## LaYAl2O6 (R32), -0.5% uniaxial deformation along [0001]
PBE results
atomic volume: 10.8 A^3/atom

## Ta2O5 (I4/mmm)
LDA results
remark: doubtful: it includes the strain energy of another functional's geometry
ΔHf: -2.97 eV per atom
experimental value: Ta2O5 (phase not stated): formation enthalpy = -3.1 eV/atom (298 K)

## RbCuTiN2 (P-4m2)
PBEsol results
atomic volume: 16.4 A^3/atom

## SnGeO2 (P4/nmm), +3% biaxial strain parallel to (001)
r2SCAN+rVV10 results
strain energy Es: 17.56 meV atom⁻¹
mean in-plane stress σ∥ (positive = tensile): 6.024 GPa

## Hg2SeTe (R3m)
LDA results
atomic volume: 31.0 A^3/atom

## HfZrSi4 (Pmma), +1% biaxial strain parallel to (010)
PBE results
electronic density of states near the Fermi level (within about 0.4 eV): 0.255 states/eV per atom
strain energy Es: 2.464 meV atom⁻¹
mean in-plane stress σ∥ (positive = tensile): 2.383 GPa

## Cs6FeZnCl10 (I-42m)
PET-OMat-S (machine-learned potential) results
lowest optical phonon frequency at Γ (imaginary shown as negative): 21.57 cm^-1

## spinel Mg2VO4, nonmagnetic calculation
LDA results
remark: doubtful: it includes the strain energy of another functional's geometry
relative energy vs. FM start: 215.9 meV per V atom

## LaLuTa2O8 (P2)
PBEsol results
calculated direct band gap: 4.066 eV

## LiBiO3 (R-3c)
PBEsol results
remark: without LO-TO splitting
highest-frequency Γ mode without LO–TO splitting: 622 cm^-1

## MnAs4 (P-1)
PET-OMat-S (machine-learned potential) results
Hill-averaged shear modulus GH: 59.33 GPa
Young's modulus E in the Hill approximation: 146.0 GPa
highest Gamma-point phonon wavenumber of the calculated cell: 295.7 cm^-1
ν_VRH: 0.231
aggregate compressional wave velocity VP: 5.146 km/s
isotropic aggregate VS: 3.045 km/s

## SnO2 (Pbcn), keeping the TiO2 lattice
MACE-MPA-0 (machine-learned potential) results
remark: without LO-TO splitting
highest-frequency Γ mode without LO–TO splitting: 837 cm^-1
experimental value: unstrained SnO2 (rutile, P42/mnm): highest zone-centre phonon = 779.5 cm⁻¹ (powder, 80 K, Raman spectroscopy)

## GaAlP2 (P3m1), at 8 GPa
r2SCAN results
dilatation ΔV/V: -7.302 %

## GaS, two-dimensional crystal, keeping the GaSe lattice
PBE+D3(BJ) results
electron affinity χ: 4.59 eV

## tetragonal PbTiO3 (P4mm)
PBE results
unit cell dimension a: 3.837 Å
cell parameter along the c axis: 4.754 Å
mass density: 7.189 g/cm³
mean nearest-neighbour distance: 1.990 Å
experimental value: a = 3.901, c = 4.15 Å (300 K, synchrotron powder XRD), density = 7.82 g/cm³ (macedonite, tetragonal, natural mineral)

## Mg2SnGeO6 (R3), +1% uniaxial strain along [11-20]
SevenNet-0 (machine-learned potential) results
strain energy Es: 0.720 meV atom⁻¹
uniaxial stress (+ tensile, − compressive): 2.145 GPa

## BiSbSTe2, two-dimensional crystal
PBE results
mean in-plane stiffness (2D Young's modulus): 41.99 N/m

## Ge11Si (Cm), -1% biaxial strain in the (010) plane
PBEsol results
atomic volume: 22.4 A^3/atom

## TiSiO4 (Cmmm), -2.25% biaxial strain in (010), no Poisson relaxation
rigid-ion Morse (force field) results
strain energy Es: 22.84 meV atom⁻¹
mean in-plane stress σ∥ (positive = tensile): -18.34 GPa

## MgAg6P4 (P-6m2)
MACE-MPA-0 (machine-learned potential) results
bulk modulus B: 79 GPa

## wurtzite SiC, initial structure: wurtzite
PET-OMAD-S+D3(BJ) (machine-learned potential) results
atomic volume: 10.2 A^3/atom
experimental value: volume = 10.34 Å³/atom (diffraction)

## SnSi5C6 (Cm), +1.2% biaxial strain parallel to (001)
HSE06@PBE results
calculated direct band gap: 2.071 eV

## Rb2Te (P63/mmc), at 6 GPa
HSE06 results
calculated direct band gap: 3.134 eV

## AlB5N6 (Amm2)
GFN1-xTB (tight binding) results
remark: doubtful: it relaxed to a cell whose proportions differ from the given one's by over 8%
calculated Eg: 1.00 eV

## ScCd3Ag4 (Im-3m)
PBEsol results
D(EF): 0.511 states/eV per atom

## rock-salt ZrN (Fm-3m), +4.5% biaxial strain parallel to (110)
r2SCAN results
atomic volume: 12.8 A^3/atom
experimental value: unstrained ZrN (Fm-3m): volume = 11.99 Å³/atom (diffraction)

## Hf2N2S (Immm)
SevenNet-l3i5 (machine-learned potential) results
atomic volume: 16.7 A^3/atom

## Cu2O (Pn-3m), at 6 GPa
r2SCANh results
calculated Eg: 1.80 eV
experimental value: Cu2O (Pn-3m) at ambient pressure: band gap = 2.16 eV

## W2Se3S, two-dimensional crystal, under an in-plane biaxial strain of +2%
PBEsol results
mean nearest-neighbour distance: 2.472 Å
geometric thickness (center to center of the outermost atoms): 3.351 Å
minimum distance from S to its nearest neighbors: 2.408 Å
longest S–neighbour distance in the first coordination sphere: 2.417 Å

## SrReH9 (P6_3/mmc)
PBE results
electron effective mass: 1.43 m_e

## Hf2GeO3 (P-6m2)
PBE results
electronic density of states near the Fermi level (within about 0.2 eV): 0.603 states/eV per atom

## delta-GaSe (P6_3mc), +1% uniaxial deformation along [11-20]
HSE06@PBE results
calculated Eg: 1.60 eV
experimental value: GaSe (P63mc): band gap = 2.3 eV (film, 3 layers, 77 K, scanning tunnelling spectroscopy)